DFT results

ReTaSi$_3$ [P4/nmm] by r²SCAN => density 10.77 g/cm³, cohesive energy 6.16 eV/atom, states at Fermi level 0.283 per eV per atom
LaCuS2 [P21/c], interstitial H by the study of a defect (r²SCAN, against HSE06's band edges) => defect's formation energy in mid-gap, under the growth that favours it 1.65 eV
Ge, doped with 10^19.95 cm⁻³ Al, grown at 700 °C by VASP (PBEsol) (remark: an upper limit) => log10 of the compensating charge per cm³ 12
NiYGe$_2$ [Cmcm] by r²SCAN => magnetic moment 0.00 μB/atom
SnIrGd [P$\bar{6}$2m], (0001) facet by RPBE => adsorption energy of C by RPBE 2.21 eV
potassium pentafluorotellurate(IV) (KTeF$_5$) [Pbcm] by r²SCAN => volume 17.3 Å³/atom [lab value: volume = 17.48 Å³/atom (diffraction)]
Cu$_3$ErCa$_2$ [P3m1], face: (0 0 1) by a learned potential, on slabs that it relaxed and DFT didn't => mean surface energy of the equilibrium shape, from slabs that a learned potential relaxed and DFT didn't 0.65 J/m², share of the equilibrium shape on its main form of face, from slabs that a learned potential relaxed and DFT didn't 48 %, flatness of the equilibrium shape, from slabs that a learned potential relaxed and DFT didn't 2.09, elongation of the equilibrium shape, from slabs that a learned potential relaxed and DFT didn't 1, sphericity of the equilibrium shape, from slabs that a learned potential relaxed and DFT didn't 0.85, share of the equilibrium shape on {001}, from slabs that a learned potential relaxed and DFT didn't 48 %
Zr$_3$YSi$_4$ [Pmmn] by r²SCAN => formation energy -0.92 eV/atom
Cs2TeF6 [P31c] by r²SCAN+rVV10 => formation energy -2.71 eV/atom
AlMgNaF$_6$ [P$\bar{6}$c2] by r²SCAN => magnetic moment 0.00 μB/atom
CsHf3ZrN5 [R3m] by r²SCAN+rVV10 => computed band gap 0.00 eV
AlAcGe [I4$_1$md] by r²SCAN => magnetic moment 0.00 μB/atom
Al$_2$GeS$_4$ [I4] by HSE06 => computed least direct gap 2.99 eV
InAs grown at 500 °C with anion share 0.65, incorporating 47% GaAs and 10^17.3 beryllium atoms per cm³ by our DFT code (r²SCAN) => log10 of the holes per cm³ 17.27, acceptor level 0.0173 eV, supersaturation -0.546 eV
TiTl$_2$O$_3$ [Cmc2$_1$] by HSE06 => computed band gap 2.80 eV
AlO(OH) [Cmc21] by r²SCAN => density 3.11 g/cm³, energy above competing phases 6 meV/atom, cohesive energy 5.39 eV/atom [lab value: AlO(OH) (phase not stated): density = 3.01 g/cm³]
Ca$_2$H$_2$S$_3$ [R$\bar{3}$m] by r²SCAN => volume 20.3 Å³/atom
tetragonal yttrium orthotantalate [I4$_1$/a] by r²SCAN => formation energy -3.55 eV/atom [lab value: YTaO4 (M' monoclinic, P2/c): formation enthalpy = -3.571 eV/atom (powder, 298 K, oxide melt solution calorimetry with literature oxide enthalpies)]
GaIn3P4 on Ge at +1% strain, cation first by VASP (LAK) (remark: positive if it keeps its carrier in the second material) => valence band offset 1.09 eV, conduction band offset 0.188 eV
Rh3Ir [Pmma] by PBE => formation energy 0.01 eV/atom
Si: silicon with 3 B and 1 Ga added, and 3 Si removed, structure 54de44 by our DFT code (PBEsol) => energy from the start 0.07 eV
NiSi2 on Si, type B, doped to 2.5 × 10²⁰ cm⁻³ by PBEsol interface lineup with HSE06 bulk band edges including spin-orbit coupling => electron barrier 0.754 eV
SnNiLa [Pnma], (210) facet, no spin by r²SCAN => surface energy 1.01 J/m2
K$_2$CsBN$_2$ [I4/mmm] by r²SCAN+rVV10 => formation energy -0.61 eV/atom
CsCl-type InLa [Pm$\bar{3}$m] by r²SCAN+rVV10 => magnetic moment 0.00 μB/atom
LiPbF3 [Pm-3m], (100) surface by r²SCAN (remark: perhaps lowered by a distortion) => surface energy 0.44 J/m2
NV⁻ centre (cap: 3 × Ge) in (−2, −2, +0.5)%-strained 3C-SiC by ΔSCF r²SCAN with Berry-phase dipoles => Stark dipole along z 1.23 D
Ca–P in 8 nm of Al2Ga18In16N36 by HSE06 configuration-coordinate curves, with band edges from PBE+U shifted to HSE06 => barrier to electron capture 0.221 eV
NbKB$_2$O$_6$ [Cc] by r²SCAN => formation energy -2.69 eV/atom
TlOsSc$_2$ [Fm$\bar{3}$m], (100) facet by r²SCAN+rVV10 => work function 3.63 eV
rock-salt magnesium sulphide by r²SCAN+rVV10 => magnetic moment 0.00 μB/atom
RhTcNb$_2$As$_2$ [P2$_1$/m] by r²SCAN => density 9.57 g/cm³, energy above competing phases 40 meV/atom, cohesive energy 5.62 eV/atom, states at Fermi level 0.36 per eV per atom